CrB-type calcium monosilicide by PET-OMAD-S (machine-learned potential) -> cell volume per atom 23.0 Å^3/atom; vs experimental value: volume 24.22 Å³/atom (diffraction)